{"formula": "MnIn2GaO6", "sg": "P1, #1", "xc": "r2SCAN+U", "Mn 3d orbital occupancy per atom": 4.9, "VBM-referenced center of mass of the occupied Mn 3d partial DOS [eV]": -3.66, "In 5s orbital occupancy per atom": 0.5, "VBM-referenced center of mass of the occupied In 5s partial DOS [eV]": -5.66, "In 5p orbital occupancy per atom": 0.7, "VBM-referenced center of mass of the occupied In 5p partial DOS [eV]": -4.01}
{"formula": "HfVAs", "sg": "Pnma, #62", "xc": "r2SCAN", "abs(m_spin) on V (SOC) [μ_B]": 0.70}
{"formula": "BaAg4In6", "sg": "P-6m2, #187", "xc": "r2SCAN", "mean Bader atomic volume of barium [Å3]": 28.9, "mean Bader atomic volume of silver [Å3]": 22.4, "mean Bader atomic volume of indium [Å3]": 24.1}
{"formula": "ScPSe2S2", "sg": "P-1, #2", "xc": "r2SCAN+rVV10", "scandium electric field gradient (Vzz) [×10²¹ V/m²]": -1.91, "Sc quadrupolar asymmetry parameter ηQ": 0.64, "absolute value of the nuclear quadrupole coupling constant of scandium [MHz]": 10.2, "max. NQR freq. (Sc) [MHz]": 2.09, "phosphorus electric field gradient (Vzz) [×10²¹ V/m²]": -1.48, "P quadrupolar asymmetry parameter ηQ": 0.28}
{"formula": "C10H22MgO2", "sg": "C2/c, #15", "xc": "r2SCAN+rVV10 shifted to the HSE06 gap", "n(0)": 1.60, "electronic dielectric constant": 2.56, "refractive index n (λ = 589 nm)": 1.62, "long-wavelength birefringence": 0.030, "birefringence at a wavelength of 589 nm": 0.037, "Abbe coefficient": 43}
{"formula": "PbSnCl4", "sg": "P21/c", "xc": "r2SCAN+rVV10 shifted to the HSE06 gap", "refractive index at 589 nm for light polarized at 37° to a": 2.26, "refractive index nb at 589 nm": 2.27, "principal index of refraction at λ = 589 nm with vibration direction 37° from c": 2.27}
{"formula": "Na2InNpCl6", "sg": "R3, #146", "case": "237Np Mössbauer resonance", "xc": "r2SCAN", "Np isomer shift relative to NpAl2 [mm/s]": 30}
{"formula": "ScFeCo4", "sg": "F-43m", "xc": "r2SCAN", "color coordinate L*": 81, "a*": 3, "CIE 1976 b* coordinate": -1, "CIELAB chroma": 3}
{"formula": "La2PdPt3Sn4", "sg": "P-4m2, #115", "xc": "r2SCAN", "formation energy [eV per atom]": -0.97}
{"formula": "C16H13BrO", "sg": "P-1", "xc": "r2SCAN+SOC", "magnitude of the valence-band spin splitting [meV]": 0.00, "k-linear spin-splitting coefficient of the valence band [eV Å]": 0.00, "energy separation of the spin-split conduction bands [meV]": 0.00, "spin-splitting parameter α of the conduction band [eV Å]": 0.00}
{"formula": "Y8Ge3AsTe4", "sg": "R-3m, #166", "xc": "r2SCAN+rVV10", "elastic tensor component C11 [GPa]": 130, "elastic tensor component C12 [GPa]": 33.9, "elastic tensor component C13 [GPa]": 44.8, "elastic tensor component C33 [GPa]": 114, "elastic tensor component C44 [GPa]": 57.1, "elastic tensor component C14 [GPa]": -17.5}
{"formula": "ZrSiTe4", "sg": "Cmc2_1, #36", "xc": "r2SCAN+rVV10", "elastic tensor component C44 [GPa]": 21.1, "elastic tensor component C55 [GPa]": 23.3, "elastic tensor component C66 [GPa]": 14.7}
{"formula": "Ni9Se8", "sg": "Fm-3m, #225", "xc": "r2SCAN", "shear modulus [GPa]": 37.9, "Young's modulus E [GPa]": 99.7, "Poisson's ratio σ": 0.31, "calculated density [g/cm³]": 6.68, "bulk modulus of elasticity [GPa]": 89.7, "universal anisotropy": 0.00}
{"formula": "YMgZnAl", "sg": "F-43m, #216", "xc": "r2SCAN", "interband part of Im ε(ω) at a photon energy of 3 eV": 19, "interband part of Im ε(ω) at a photon energy of 5 eV": 4.7}
{"formula": "Y2NiIr3Ge4", "sg": "P-4m2", "xc": "r2SCAN", "DOS(EF) (with SOC) [per eV per atom]": 0.47}
{"formula": "Ag2PaBr8", "sg": "C2/m", "xc": "r2SCAN+rVV10", "theoretical E_gap [eV]": 0.00}
{"formula": "Sc3MgAu2", "sg": "Pmc2_1, #26", "xc": "r2SCAN", "mean Bader atomic volume of scandium [Å3]": 12.5, "mean Bader atomic volume of magnesium [Å3]": 8.0, "mean Bader atomic volume of gold [Å3]": 39.7}
{"formula": "PtCr2Te6", "sg": "P-31m, #162", "xc": "r2SCAN+rVV10", "mean Bader atomic volume of platinum [Å3]": 20.6, "mean Bader atomic volume of chromium [Å3]": 12.1, "mean Bader atomic volume of tellurium [Å3]": 31.6}
{"formula": "HfBi", "sg": "Pmmn, #59", "xc": "r2SCAN+rVV10", "remark": "metallic, and in good metals electrons carry most of the heat", "Pugh's ratio B/G": 1.85, "longitudinal speed of sound [km/s]": 2.59, "shear sound velocity [km/s]": 1.45, "Debye sound velocity vD [km/s]": 1.62, "Debye temperature [K]": 161, "κL,min [W/(m K)]": 0.34}
{"formula": "TiV5Ru6", "sg": "Immm", "xc": "r2SCAN", "worst-axis resistivity scaling figure of merit ρ0 × λ [×10⁻¹⁶ Ω m²]": 12.0, "current spin polarization [%]": 1}
{"formula": "Y2MgRuC", "sg": "P4/mmm, #123", "xc": "r2SCAN", "volume-normalized absorption cross section of a small nanosphere in water (400–700 nm) [μm²/μm³]": 17, "volume-normalized absorption cross section of a small nanosphere in water (700–1350 nm) [μm²/μm³]": 4.8}
{"formula": "C2H5CuINS", "sg": "P31c", "xc": "r2SCAN+rVV10", "energy above hull (E_hull) [meV per atom]": 144, "cohesive energy per atom [eV per atom]": 3.90, "calculated density [g/cm³]": 2.82, "formation energy E_f calculated with spin–orbit coupling (SOC) [eV per atom]": -0.208}
{"formula": "C34H32N2S2", "sg": "P-1, #2", "xc": "r2SCAN+rVV10", "density of states effective mass for electrons [m₀]": 6.9, "300 K effective density of conduction-band states NC [per cm³]": 4.5e+20, "energy offset of the second conduction band from the first [eV]": 0.69, "valence-band hole effective mass [m₀]": 2.1, "hole DOS effective mass [m₀]": 8.0, "hole effective density of states (Nv) at 300 K [per cm³]": 5.6e+20}
{"formula": "Y2NiIn8", "sg": "P4/mmm, #123", "xc": "r2SCAN", "real permittivity ε′ at 633 nm": -7.7, "imaginary part of the dielectric function at 633 nm": 32}
{"formula": "MoO(PO4)", "sg": "Pnma, #62", "xc": "r2SCAN+U", "volume per atom [Å3/atom]": 12.8, "observed": "MoO(PO4) (Cc): volume = 12.23 Å³/atom (300 K, diffraction)"}
{"formula": "Fe9Ir3B4", "sg": "Pm, #6", "xc": "r2SCAN", "D(EF) [per eV per atom]": 0.50}
{"formula": "Ba3CeSn2O9", "sg": "P-3m1, #164", "xc": "r2SCAN", "mh (∥ ab) [m₀]": 2.9, "hole effective mass along c [m₀]": 3.9}
{"formula": "Ca4AlSi3", "sg": "Pmm2, #25", "xc": "r2SCAN", "color coordinate L*": 70, "a*": -4, "CIE 1976 b* coordinate": -1, "CIELAB chroma": 4}
{"formula": "Hf2RhCu3", "sg": "P4mm, #99", "xc": "r2SCAN", "shear modulus [GPa]": 51.6, "Young's modulus E [GPa]": 140, "Poisson's ratio σ": 0.35, "calculated density [g/cm³]": 11.8, "bulk modulus of elasticity [GPa]": 160, "universal anisotropy": 3.9}
{"formula": "K3Y3TcO8", "sg": "R-3m", "xc": "r2SCAN", "magnetic moment [μB/atom]": 0.00}
{"formula": "Ba3(BO3)2", "sg": "C2/m, #12", "xc": "r2SCAN+SOC", "magnitude of the valence-band spin splitting [meV]": 0.00, "k-linear spin-splitting coefficient of the valence band [eV Å]": 0.00, "energy separation of the spin-split conduction bands [meV]": 0.00, "spin-splitting parameter α of the conduction band [eV Å]": 0.00}
{"formula": "V3MoMn2", "sg": "P4/mmm", "xc": "r2SCAN", "volume per atom [Å3/atom]": 13.7}